Simulation summary

According to r2SCAN, Na2Mg2CSe [Pmm2] (remark: doubtful: it includes the strain energy of another functional's geometry) has a formation enthalpy of -0.2 eV per atom.
According to PBE, TiSiO4 [P21] (remark: doubtful: it includes the strain energy of another functional's geometry) has a formation enthalpy of -2.9 eV per atom.
According to PET-OMat-S (machine-learned potential), rhombohedral As1 Te3 [R3m] has a formation enthalpy of 0.1 eV per atom.
According to PBE, monoclinic Co1 P2 S6 V1 [C2] (remark: doubtful: it includes the strain energy of another functional's geometry) has a formation enthalpy of -0.4 eV per atom.
According to SevenNet-l3i5 (machine-learned potential), rhombohedral Co7 Mo3 Nb2 Zr1 [R3m] has a formation enthalpy of -0.2 eV per atom.
According to PET-OMat-S (machine-learned potential), rhombohedral In1 N2 Sc1 [R-3m] has a formation enthalpy of -0.8 eV per atom.
At the PBEsol level, monoclinic Au10 Bi1 Sn1 [C2] (remark: doubtful: it includes the strain energy of another functional's geometry) shows a formation enthalpy of 0.0 eV per atom.
At the PBE level, Ti4SSe5Te2 [Pm] (remark: doubtful: it includes the strain energy of another functional's geometry) shows a formation enthalpy of -0.9 eV per atom.
According to PBE, tetragonal Ba1 O6 Sn1 Sr1 Zr1 [I-4] has a formation enthalpy of -2.8 eV per atom.
According to SCAN, orthorhombic Au1 Fe2 Ni2 Pt3 [Pmm2] (remark: doubtful: it includes the strain energy of another functional's geometry) has a formation enthalpy of -0.3 eV per atom.
According to PBEsol, Ta3AlC2 MAX phase has a formation enthalpy of -0.6 eV per atom.
According to PBE, γ-Si3N4 [Fd-3m] (remark: doubtful: it includes the strain energy of another functional's geometry) has a formation enthalpy of -0.9 eV per atom. In experiments on Si3N4 (Fd-3m), the formation enthalpy is -776 kJ/mol, or -1.149 eV/atom (powder, oxide melt drop solution calorimetry).